First-principles data

DFT-PBEsol predicts that Ag2BiGaO4 (P-3m1) has a θD from elastic constants of 245.2 K.
DFT-PBEsol gives RuMoN (P4/nmm) a density ρ of 10.03 g/cc, a mean nearest-neighbour distance of 2.002 angstrom, a lattice constant a of 2.977 angstrom, a length of lattice vector c of 7.889 angstrom and an avg. NN distance at the Ru site (5 neighbors) of 2.136 angstrom.
PET-MAD-S 1.6+D3(BJ) (machine-learned potential) predicts that ZrPtS4 (P2/m) has a shear modulus (VRH average) of 24.51 GPa, a polycrystalline Young's modulus (Hill) of 60.54 GPa and a ν (Hill average) of 0.235.
SCAN predicts that TaNb3N4 (Pmm2) ((001) plane strained biaxially by +4.5%) has a theoretical band-gap energy of 0.00 eV.
PBE+D3(BJ) gives CdSnO2 (Imma) a hole conductivity effective mass (directional harmonic mean) of 0.430 m₀.
DFT-PBE predicts that EuZnAlP2 (P21/m) has a volume of 19.9 Å^3/atom.
DFT-PBE predicts that GeSi5N8 (Pm) (+2% strain along [100], no Poisson relaxation) has a mean nearest-neighbour distance of 1.760 angstrom, a distance from nitrogen to the closest atom in its first coordination shell of 1.732 angstrom and a longest N–neighbour distance in the first coordination sphere of 1.863 angstrom.
DFT (LDA) gives a sheet of TlI (+1% biaxial strain in its plane) a VBM depth below vacuum of 5.33 eV.
DFT-PBEsol gives BaMnSb2 (I4/mmm) (remark: not the ground state) a volume of 28.7 Å^3/atom. As measured, BaMnSb2 (I4/mmm) has a volume of 31.22 Å³/atom (diffraction).
GFN1-xTB (tight binding) gives SnSi7 (P-43m) ((001) plane strained biaxially by +1%) (remark: without LO-TO splitting) a maximum zone-center phonon frequency (no LO-TO splitting) of 435 cm⁻¹.
HSE06@PBE gives Zn2HfSnO6 (R3) ((10-10) plane strained biaxially by +1.6%) a theoretical Eg^dir of 4.151 eV.
DFT (LDA) predicts that 2H-SiGe (-1.5% [1-100] uniaxial strain) has a volume of 20.4 Å^3/atom.
DFT-PBE gives Sr2ZrSnO6 (C2/m) ((001) plane strained biaxially by +1.5%) a longest Sn–neighbour distance in the first coordination sphere of 2.102 angstrom and a strain component in the direction normal to (001) of -1.076 %.
DFT-PBE predicts that Mg2CdIn2SiO8 (Cm) (+0.8% biaxial strain in the (001) plane) has a conduction-band effective mass of 0.26 m₀.
DFT-PBE gives NaCuClI (P4/mmm) a density of electronic states g(E) within roughly 0.2 eV on either side of the Fermi level of 0.131 states/eV per atom.
DFT (LDA) predicts that HfCo2 (Fd-3m) (remark: doubtful) has a volume of 12.5 Å^3/atom. Experiment gives it a volume of 13.68 Å³/atom (diffraction).
DFT-PBE predicts that Al2TaSbO8 (Cm) has a volume of 12.3 Å^3/atom.
DFT-PBEsol predicts that HfSiC2 (P6_3mc) has a hole conductivity effective mass (directional harmonic mean) of 1.379 m₀.
DFT-PBEsol predicts that TaNbO5 (Pm) ((001) plane strained biaxially by -0.8%) (remark: doubtful) has a hole conductivity effective mass (directional harmonic mean) of 2.099 m₀.
rev-vdW-DF2 gives TiSnTe4 (P3m1) a theoretical band-gap energy of 0.00 eV.
PBE+D3(BJ) predicts that CuBr (P4/nmm) (constrained to the CuI lattice) has a lowest zone-center optical phonon frequency (negative if imaginary) of -32.85 cm⁻¹.
DFT-PBE predicts that ZnMgO2 (P4/nmm) has a theoretical band-gap energy of 0.71 eV. Experiment gives ZnMgO2 (alloy, P63mc) a band gap of 4.5 eV (film).
PET-OMat-S (machine-learned potential) gives RuMoN2 (P-3m1) (remark: without LO-TO splitting) a maximum zone-center phonon frequency (no LO-TO splitting) of 483 cm⁻¹.
PET-OMat-S (machine-learned potential) predicts that TaBiV2O10 (Pm) (at p = 2 GPa) has a volume of 14.0 Å^3/atom.
rSCAN predicts that Li2VTe2 (P-4m2) has a density of electronic states g(E) within roughly 0.2 eV on either side of the Fermi level of 0.336 states/eV per atom, a spin polarization near EF of 100 % and a largest single-site spin moment (m_max) of 2.649 Bohr magnetons.
DFT-PBE predicts that TiMo2Co2Si3 (Cmcm) (at p = 6 GPa) has a theoretical band-gap energy of 0.00 eV.
DFT-PBE gives a two-dimensional crystal of Ga3Te2Se (isotropic in-plane strain of +1.5%) an E(ε) − E(0) of 2.632 meV/atom and a mean in-plane 2D stress (positive = tensile) of 0.792 N/m.
PET-MAD-S 1.6 (machine-learned potential) gives Nb3N2 (R-3m) ((0001) plane strained biaxially by +1%) a volume of 12.7 Å^3/atom.
PBE+D3 gives cubic CaAuBi an E_f of -0.71 eV atom⁻¹.
DFT (LDA) gives alpha-Si3N4 (P31c) (+0.8% biaxial strain in the (0001) plane) a lattice constant a of 7.800 angstrom, a length of lattice vector c of 5.582 angstrom, a density ρ of 3.168 g/cc, a mean nearest-neighbour distance of 1.729 angstrom, a distance from silicon to the closest atom in its first coordination shell of 1.722 angstrom and a longest Si–neighbour distance in the first coordination sphere of 1.749 angstrom. Experimentally, unstrained Si3N4 (α, P31c) has a = 7.76, c = 5.62 Å and a density of 3.2 g/cm³ (ceramic, hot pressed).
DFT-PBEsol gives Li2VNiS4 (C2/m) an avg. NN distance at the Ni site (6 neighbors) of 2.346 angstrom.
DFT-PBEsol gives Hf2Ag (I4/mmm) (remark: without LO-TO splitting) a maximum zone-center phonon frequency (no LO-TO splitting) of 161 cm⁻¹.